First-principles data

hafnium zirconium carbide (HfZrC₂) in P4/mmm, No. 123, ε_[100] = -4.5%, uniaxial by PBE (remark: without LO-TO splitting) => maximum zone-center phonon frequency (no LO-TO splitting) 550 cm⁻¹
hafnium carbide (HfC) in P3m1, No. 156 by r2SCAN+rVV10 (remark: doubtful: it includes the strain energy of another functional's geometry) => formation energy 0.29 eV per atom [measured: HfC (Fm-3m): formation enthalpy -54.2 kcal/mol, or -1.18 eV/atom (298 K)]
hafnium titanium tungsten nitride (Hf₂TiWN₄) in P2/m, No. 10 by MACE-MPA-0 (machine-learned potential) => polycrystalline shear modulus in the Voigt-Reuss-Hill approximation 105.6 GPa, E_VRH 280.4 GPa, Poisson's ratio (Voigt–Reuss–Hill average) 0.328, longitudinal acoustic velocity (polycrystalline average) 5.759 km s⁻¹, transverse elastic wave velocity in the polycrystal 2.914 km s⁻¹, θ_D from the mean sound velocity 440.5 K
NbTi2MoS8 in P-6m2 by GFN1-xTB (tight binding) => D(E) averaged from about 0.4 eV below to about 0.4 eV above E_F 0.614 states/eV per atom
Ge₃Sn₃N₈ in R3̄m, No. 166, biaxially strained by +2% in the (112̄0) plane by SevenNet-l3i5 (machine-learned potential) => elastic strain energy 10.90 meV/atom, average in-plane stress (σ_xx + σ_yy)/2 (tensile > 0) 7.067 GPa
gallium aluminum oxide (GaAlO₃) in R3̄, No. 148 by PBE => mean atomic volume 9.4 A^3/atom
SrHgPBr in Pmm2, No. 25, ε_[001] = +2%, uniaxial by HSEsol => computed bandgap 1.47 eV
Hf-Pd-Cd compound Hf₄PdCd in C2/m, No. 12, ε_[010] = -1%, uniaxial by SevenNet-l3i5 (machine-learned potential) => elastic strain energy 0.294 meV/atom, tension-positive uniaxial stress -0.441 GPa
M'-YTaO₄ in P2/c, No. 13 by PBE => mean atomic volume 12.6 A^3/atom [measured: volume 12.21 Å³/atom (diffraction)]
sodium indium telluride (NaInTe₂) in I4/mcm, No. 140 by PBEsol => cell length a 8.219 Å, length of lattice vector c 7.124 Å, density 5.425 g cm⁻³, average nearest-neighbour interatomic distance 2.987 Å [measured: a = 8.33, c = 7.27 Å]
Ge2BiSb3Te8 in Cm by r2SCAN => cell length a 27.14 Å, cell length b 4.302 Å, length of lattice vector c 7.493 Å, density 6.632 g cm⁻³, average nearest-neighbour interatomic distance 2.913 Å, angle β between the conventional lattice vectors a and c 94.93 °
gallium aluminum arsenide (GaAlAs₂) in Pmc2₁, No. 26 by HSE06 => computed E_g^dir 1.759 eV
indium gallium aluminum oxide (In₂GaAlO₆) in P6̄m2, No. 187 by PBEsol => polycrystalline shear modulus in the Voigt-Reuss-Hill approximation 83.25 GPa, E_VRH 218.2 GPa, elastic stiffness constant C11 289.1 GPa, elastic stiffness constant C12 152.5 GPa, elastic stiffness constant C13 136.0 GPa
SbI3 in P63 by PBEsol => mean atomic volume 39.5 A^3/atom [measured: SbI3 (R-3): volume 42.20 Å³/atom (diffraction)]
copper rhodium phosphide (CuRhP) in P6̄2m, No. 189, constrained to the CuCoP lattice by PBE => D(E) averaged from about 0.2 eV below to about 0.2 eV above E_F 0.459 states/eV per atom
CuSbS₂ in Amm2, No. 38 by PET-OMAD-S (machine-learned potential) => lowest zone-center optical phonon frequency (negative if imaginary) -79.50 cm⁻¹
magnesium cadmium zinc sulfide (MgCdZn₂S₄) in Amm2, No. 38, biaxially strained by +3.6% in the (010) plane by WC => m_e* 0.16 m0
tungsten molybdenum sulfide (WMo₃S₈) in Pmm2, No. 25 by r2SCAN => reciprocal of the direction-averaged inverse hole effective mass 0.729 m0
AuPb2Si2 in Aea2 by PBE (remark: doubtful) => D(E) averaged from about 0.2 eV below to about 0.2 eV above E_F 0.423 states/eV per atom
CrMnTe2 in P4/mmm by PBE => D(E) averaged from about 0.2 eV below to about 0.2 eV above E_F 0.492 states/eV per atom, Fermi velocity averaged over the Fermi surface 5.767 10⁵ m/s, spin polarisation near the Fermi level 28.08 %, maximum site-projected spin moment 4.255 μ_B
thallium strontium lead iodide (Tl₂SrPbI₆) in C2/m, No. 12, biaxially strained by -3% in the (001) plane by PBEsol => m_e* 0.30 m0
hafnium nitride (Hf₂N) in P4₂/mnm, No. 136, at p = 4 GPa by r2SCAN => D(E) averaged from about 0.2 eV below to about 0.2 eV above E_F 0.390 states/eV per atom
TiMoSi4 in F222, +2% uniaxial strain along [100] by PBEsol => longest Ti–neighbour distance in the first coordination sphere 3.174 Å, average Poisson strain -0.312 %
HgTe in P3221, at 2 GPa by MACE-MPA-0 (machine-learned potential) => lowest zone-center optical phonon frequency (negative if imaginary) 26.08 cm⁻¹
Au-Cd compound Au₃Cd in Pm3̄m, No. 221, at p = 6 GPa by PBE => cell length a 4.148 Å, density 16.37 g cm⁻³, average nearest-neighbour interatomic distance 2.933 Å, min. Cd–1NN distance 2.933 Å, longest Cd–neighbour distance in the first coordination sphere 2.933 Å, relative volume variation -4.395 %
Sn₂SeS₃, 2D sheet, +3% in-plane biaxial strain by PBE => lowest zone-center optical phonon frequency (negative if imaginary) 65.09 cm⁻¹
BN in P6̄m2, No. 187 by AM05 => computed bandgap 0.00 eV [measured: BN (adamantine): band gap 6.5 eV (300 K)]
NiAs-type NiTe in P63/mmc, -0.5% biaxial strain in the (0001) plane by SevenNet-l3i5 (machine-learned potential) => lowest zone-center optical phonon frequency (negative if imaginary) 24.48 cm⁻¹
Fe-Mn-Ni compound FeMn₂Ni in P2/m, No. 10 by PBEsol (remark: doubtful) => computed bandgap 0.00 eV
sellaite (MgF₂), ε_biax = +2% in the (001) plane, all other strains zero by SevenNet-0 (machine-learned potential) => elastic strain energy 5.153 meV/atom, average in-plane stress (σ_xx + σ_yy)/2 (tensile > 0) 3.477 GPa
HgZnSSe in P3m1, No. 156 by HSE06 => computed bandgap 0.82 eV
Ba2CaTeO6 in I4/m by PBE => lowest zone-center optical phonon frequency (negative if imaginary) 18.16 cm⁻¹, orientationally averaged electronic relative permittivity ε_r,∞ 3.943, directionally averaged long-wavelength refractive index 1.986, n_e − n_o 0.008